Simulation summary

* rhombohedral elemental antimony in R-3m, No. 166: SevenNet-0 (machine-learned potential) (remark: without LO-TO splitting) top zone-centre optical mode 136 cm⁻¹; vs lab value: highest zone-centre phonon = 155.8 cm⁻¹ (single crystal, 7 K, femtosecond pump-probe reflectivity)